GGA-PBEsol gives CaCu2GeSe4 in I-4, tetragonal a median optical excitation energy of 1.976 eV.
PET-OMAD-S+D3(BJ) (machine-learned potential) gives SiHBr3 in P6_3, hexagonal (remark: doubtful: it relaxed to a cell whose proportions differ from the given one's by over 8%) a lowest zone-centre optic mode frequency (negative when imaginary) of 35.71 cm-1.
HSE06+D3(BJ) gives Sc2S2Se in R-3m, rhombohedral a calculated minimum direct energy gap of 3.276 eV.
PET-OMat-S (machine-learned potential) gives wurtzite BeO in P63mc (-1.2% uniaxial strain along [1-100]) a strain energy Es of 1.178 meV per atom and an applied uniaxial stress (σ > 0 for tension) of -4.418 GPa.
vdW-DF-cx predicts that ZrTiNi2Si2 in P-4m2, tetragonal (remark: doubtful) has an electron effective mass m* of 0.75 m₀.
GGA-PBEsol gives L10 AuCu in P4/mmm, tetragonal (+0.8% strain applied along the [110] axis) (remark: doubtful) an average band velocity magnitude at EF of 9.261 10⁵ m/s.
r2SCAN+rVV10 gives Ti5Se6 in R-3m, rhombohedral a ΔEf of -1.11 eV per atom.
GGA-PBEsol predicts that half-Heusler TiNiGe (+0.8% strain applied along the [111] axis) has an electron effective mass m* of 0.88 m₀.
MS-PBEl predicts that NbIr4Al in F-43m, cubic has an electronic density of states near the Fermi level (within about 0.2 eV) of 0.878 states/eV per atom.
r²SCAN gives Nb3Ta2Mo4 in P-3m1, trigonal a mass density of 11.26 g/cm3, an average distance from each atom to its closest neighbor of 2.742 angstrom, an a-axis length of 4.555 angstrom, a c-axis length of 8.408 angstrom and an avg. NN distance at the Ta site (14 neighbors) of 2.977 angstrom.
SG4 predicts that Co2Ga2Sn in P-3m1, trigonal has a mean atomic volume of 14.7 Å3/atom.
LDA gives Pd2B in Pnnm, orthorhombic (+2.25% equibiaxial strain in (001)) an electronic density of states near the Fermi level (within about 0.2 eV) of 0.285 states/eV per atom.
ωB97X gives BiSbS3 in C2/m, monoclinic a calculated bandgap of 5.91 eV.
HSE predicts that NbCu2CoAl2 in Pmma, orthorhombic (+2% strain applied along the [010] axis) has a calculated bandgap of 0.00 eV.
HSE predicts that Ag5Pt4Ni in Pmmm has a magnetic moment per atom of 0.10 μ_B/atom.
r2SCAN+D3(BJ) predicts that C14H8S6 in P2_1/c, monoclinic (at 4 GPa) (remark: without LO-TO splitting) has a highest Γ-point phonon frequency of 3323 cm-1.
MACE-MPA-0 (machine-learned potential) gives Ni3Pd3InSn in Pm (+2% biaxial strain in the (010) plane) a strain energy Es of 7.067 meV per atom and a ⟨σ∥⟩ (tension positive) of 3.597 GPa.
HSE gives NaBaLaBr6 in P3, trigonal (-0.5% equibiaxial strain in (0001)) a mean atomic volume of 30.8 Å3/atom.
HSE06+D3(BJ) predicts that HfZrV2Se8 in P2/m (at 3 GPa) has a magnetic moment per atom of 0.17 μ_B/atom.
vdW-DF2 gives Sn3Bi6SbAs2 in C2/m, monoclinic a calculated bandgap of 0.00 eV.
HSE predicts that Mg2SiSe4 in P-3m1, trigonal has a calculated minimum direct energy gap of 2.243 eV and a median optical excitation energy of 7.044 eV.
HSE gives KBiSn2O6 in R3 (on the lattice of KBiTi2O6) a calculated bandgap of 4.07 eV.
r²SCAN gives alpha-ditantalum carbide in P-3m1, trigonal (+3% equibiaxial strain in (11-20)) a strain component in the direction normal to (11-20) of -1.736 %.
r²SCAN gives In4AlAs3Sb2 in Imm2, orthorhombic a ΔEf of -0.33 eV per atom.
r²SCAN predicts that Co2PtCu2 in R-3m, rhombohedral (remark: doubtful: it includes the strain energy of another functional's geometry) has a ΔEf of 0.08 eV per atom.
r²SCAN predicts that post-perovskite diiron trioxide in Cmcm, orthorhombic (-1.2% equibiaxial strain in (010)) has a mean atomic volume of 9.4 Å3/atom. Experiment gives unstrained Fe2O3 (R-3c) a volume of 10.09 Å³/atom (diffraction).
HSE predicts that AgBSe2 in I-42d has a calculated minimum direct energy gap of 2.676 eV.
PET-MAD-S 1.6 (machine-learned potential) predicts that PtCu3 in Pm-3m (-2% biaxial strain in the (110) plane) has a mean atomic volume of 12.2 Å3/atom.
GGA-PBEsol predicts that Ru2CoAl4 in P4/mmm, tetragonal (remark: without LO-TO splitting) has a highest Γ-point phonon frequency of 377 cm-1.
MVS gives Sc6CrIr5 in Immm, orthorhombic (at 3 GPa) a magnetic moment per atom of 0.27 μ_B/atom.
r²SCAN gives IrPd3 in Pm-3m, cubic a mean atomic volume of 14.7 Å3/atom.
SG4 gives Pb4CdSe2Te3 in R3m, rhombohedral (remark: doubtful: it includes the strain energy of another functional's geometry) a ΔEf of -0.20 eV per atom.